In2GaP2As (Imm2), (100) surface, 8.3 Å film
functional: PBE
mean nearest-neighbour (NN) spacing: 2.456 Å
slab thickness between the outermost nuclei: 6.809 Å
minimum interatomic distance: 2.345 Å

ZrSnO4 (I41/amd)
functional: LAK
remark: doubtful: it includes the strain energy of another functional's geometry
heat of formation: -2.67 eV atom⁻¹

η-AuSn4 (Ccce)
functional: PBE
cell length a: 6.670 Å
b: 11.96 Å
c lattice constant: 6.553 Å
D_calc: 8.534 g/cm³
mean nearest-neighbour (NN) spacing: 2.906 Å
minimum interatomic distance: 2.906 Å
experimental value: a = 6.547, b = 11.757, c = 6.496 Å (X-ray diffraction, on the paper's own axes); AuSn4 (Aea2): density 8.931 g/cm³ (297.8 K, specific gravity of alloy at this composition)

ZnO (P42/mnm), (100) surface, 8.3 Å film
functional: PBE
electron affinity χ: 4.27 eV
experimental value: ZnO (P63mc): electron affinity 4.2 eV

rhombohedral NaNbO3 (R3c), N substitutional on O, 16.7% N substitution
functional: PBEsol
cell length a: 5.543 Å
c lattice constant: 13.68 Å
average bond length at the dopant site (2 nearest neighbors): 2.021 Å
per-atom volume change ΔV/V0: 1.958 %

BaPbAlTaO6 (F-43m)
functional: revPBE
transverse sound velocity vt of the polycrystalline aggregate: 3.211 km/s
Debye temperature from elastic constants: 453.5 K

fcc Hf
functional: PBEsol
theoretical band gap: 0.00 eV
experimental value: Hf (phase not stated): band gap 0 eV (a metal, no gap)

MoSSe (P-6m2), As substitutional on Se, doped at 1 in 8, biaxially strained by +2% in the (0001) plane
functional: rev-vdW-DF2
energy of substitution: 1.53 eV

rock-salt NaCl (Fm-3m), (110) surface, 12.1 Å film
functional: PBE
electron affinity χ: 1.98 eV
experimental value: NaCl (Fm-3m): electron affinity 0.5 eV (single crystal, from Ag vacuum threshold minus Ag contact barrier, internal photoemission threshold)

PdNi(11-20) slab (P-6m2), 6.6 Å thick
functional: MACE-MPA-0 (machine-learned potential)
surface energy γ: 1.62 J m-2

In3NAs2 (P3m1)
functional: PBEsol
cell volume per atom: 23.6 Å³/atom

C11b NbSi2
functional: r2SCAN
density of states within about 0.2 eV of the Fermi energy: 0.285 states/eV per atom
⟨vF⟩: 7.290 10⁵ m/s